Simulation summary

Task: estimate the PBE result for Ge2 Mo1 Nb1 Si2 (space group No. 1).
Answer: cell parameter a 3.305 angstrom, cell length b 4.741 angstrom, lattice constant c 6.627 angstrom, mass density 7.173 g/cm³, mean nearest-neighbour distance 2.680 angstrom and average nearest-neighbor distance around Nb (CN = 10) 2.731 angstrom

Task: estimate the r2SCAN result for Cu2 Pt1 (space group No. 11).
Answer: cell parameter a 4.478 angstrom, cell length b 2.705 angstrom, lattice constant c 6.425 angstrom, mass density 13.75 g/cm³, mean nearest-neighbour distance 2.568 angstrom and conventional unit-cell parameter β 90.71 degrees

Task: estimate the PBE result for an atomically thin sheet of Hf2 S3 Se3 Zr1.
Answer: cell parameter a 3.721 angstrom, cell length b 19.31 angstrom and geometric thickness (center to center of the outermost atoms) 3.259 angstrom

Q: What does r2SCAN give for substitutional Y on the Sc site (Y_Sc) in scandium monotelluride (space group No. 194) (25% Y)?
A: The cell parameter a is 4.178 angstrom, the lattice constant c is 14.01 angstrom, the average distance from the dopant site to its 6 nearest neighbors is 3.074 angstrom and the volume change per atom is 3.766 %.

Q: What does PBE+D3(BJ) give for substitutional Se on the Te site (Se_Te) in zirconium silicon telluride (space group No. 129) (1 in 16)?
A: The cell parameter a is 3.706 angstrom, the lattice constant c is 8.957 angstrom, the average distance from the dopant site to its 4 nearest neighbors is 2.757 angstrom and the volume change per atom is -0.812 %.

Q: What does rev-vdW-DF2 give for substitutional P on the Se site (P_Se) in Mo3 Se2 Te6 W1 (space group No. 187) (1 in 6)?
A: The cell parameter a is 3.481 angstrom, the lattice constant c is 27.27 angstrom, the average distance from the dopant site to its 3 nearest neighbors is 2.432 angstrom and the volume change per atom is -1.030 %.

Task: estimate the PBEsol result for rock-salt barium telluride.
Answer: cell parameter a 6.949 angstrom, mass density 5.243 g/cm³, mean nearest-neighbour distance 3.475 angstrom and average nearest-neighbor distance around Ba (CN = 6) 3.475 angstrom
Measurements on it find a = 6.99 Å (powder, X-ray diffraction) and a density of 5.13 g/cm³ (298 K).

Task: estimate the PBEsol result for C1 N3 Zr4 (space group No. 221).
Answer: cell parameter a 4.584 angstrom, mass density 7.220 g/cm³, mean nearest-neighbour distance 2.292 angstrom and average nearest-neighbor distance around Zr (CN = 6) 2.292 angstrom

Task: estimate the r2SCAN+rVV10 result for SnSiTe (space group P4/nmm).
Answer: cell parameter a 3.733 angstrom and lattice constant c 10.77 angstrom

Q: What does PBE give for TiS (space group P-6m2)?
A: The cell parameter a is 3.267 angstrom and the lattice constant c is 3.220 angstrom.
When TiS (P-6m2) is measured, a = 3.287, c = 3.21 Å (powder).

Task: estimate the PBE+D3(BJ) result for Mo2 Re1 Se8 W1 (space group No. 25).
Answer: cell parameter a 3.256 angstrom, cell length b 12.77 angstrom and lattice constant c 5.679 angstrom

Task: estimate the LDA result for substitutional Ge on the P site (Ge_P) (site 2 of 3) in As1 Nb4 P3 (space group No. 8) (under +1% of biaxial strain in the (001) plane ({101} on the underlying tetragonal axes), 1 in 9).
Answer: cell parameter a 11.90 angstrom, cell length b 3.350 angstrom, lattice constant c 6.687 angstrom, average distance from the dopant site to its 6 nearest neighbors 2.577 angstrom and volume change per atom 0.657 %

Task: estimate the r2SCAN result for GaAl2P2As (space group Imm2).
Answer: cell parameter a 3.918 angstrom, cell length b 3.918 angstrom, lattice constant c 16.60 angstrom, mass density 3.397 g/cm³, mean nearest-neighbour distance 2.389 angstrom and average nearest-neighbor distance around Ga (CN = 4) 2.407 angstrom

Q: What does r2SCAN+D3(BJ) give for As substituting for S (site 5 of 7) in W2Mo2S7Te (space group P3m1) (1 in 21)?
A: The cell parameter a is 3.222 angstrom, the lattice constant c is 25.02 angstrom, the average distance from the dopant site to its 3 nearest neighbors is 2.534 angstrom and the volume change per atom is 0.122 %.

Task: estimate the LDA result for substitutional Li on the Au site (Li_Au) in Au1 Cu2 Ni1 (space group No. 10) (12.5% Li).
Answer: cell parameter a 4.400 angstrom, cell length b 2.621 angstrom, lattice constant c 8.507 angstrom, average distance from the dopant site to its 12 nearest neighbors 2.528 angstrom and volume change per atom -1.621 %

Q: What does PBEsol give for Mo2 Ti1 (space group No. 11)?
A: The cell parameter a is 2.748 angstrom, the cell length b is 4.413 angstrom, the lattice constant c is 7.614 angstrom, the mass density is 8.624 g/cm³, the mean nearest-neighbour distance is 2.667 angstrom and the conventional unit-cell parameter β is 90.48 degrees.

Q: What does PBEsol give for substitutional Hg on the In site (Hg_In) (7-fold site) in Cd3 In2 O8 Sn1 (space group No. 1) (1 in 4)?
A: The cell parameter a is 3.442 angstrom, the cell length b is 6.432 angstrom, the lattice constant c is 9.375 angstrom, the average distance from the dopant site to its 7 nearest neighbors is 2.485 angstrom and the volume change per atom is 1.550 %.

Q: What does r2SCAN give for substitutional C on the N site (C_N) (next to 4 Sc and 2 Y) in N5 Sc4 Y1 (space group No. 12) (4% C)?
A: The cell parameter a is 10.77 angstrom, the cell length b is 3.244 angstrom, the lattice constant c is 7.973 angstrom, the average distance from the dopant site to its 6 nearest neighbors is 2.328 angstrom and the volume change per atom is 0.486 %.

Q: What does LDA give for Au1 Co1 Cu1 In1 (space group No. 216)?
A: The cell parameter a is 6.081 angstrom, the mass density is 12.83 g/cm³, the mean nearest-neighbour distance is 2.633 angstrom and the shortest interatomic distance d_min is 2.633 angstrom.

Task: estimate the PBEsol result for Cr1 Mo1 Si2 (space group No. 4).
Answer: cell parameter a 4.705 angstrom, cell length b 4.717 angstrom, lattice constant c 4.706 angstrom, mass density 6.492 g/cm³, mean nearest-neighbour distance 2.362 angstrom and conventional unit-cell parameter β 90.71 degrees

Task: estimate the PBE result for an atomically thin sheet of Re1 S4 V1.
Answer: cell parameter a 3.126 angstrom, cell length b 5.432 angstrom, mean nearest-neighbour distance 2.355 angstrom, geometric thickness (center to center of the outermost atoms) 3.059 angstrom and average nearest-neighbor distance around S (CN = 3) 2.366 angstrom

Task: estimate the PBE result for Ga substituting for Si (site 1 of 5) in SnGeSi14 (space group P-42m) (1 in 28).
Answer: cell parameter a 5.560 angstrom, lattice constant c 11.19 angstrom, average distance from the dopant site to its 4 nearest neighbors 2.451 angstrom and volume change per atom 0.607 %

Task: estimate the PBE result for Mg4 O8 Pb1 Sn1 (space group No. 216).
Answer: cell parameter a 8.753 angstrom

Task: estimate the PBE result for substitutional Mn on the Cd site (Mn_Cd) in cadmium sulfide (space group No. 119) (under +2% of biaxial strain in the (001) plane, 12.5% Mn).
Answer: cell parameter a 4.275 angstrom, lattice constant c 5.645 angstrom, average distance from the dopant site to its 4 nearest neighbors 2.457 angstrom and volume change per atom -1.935 %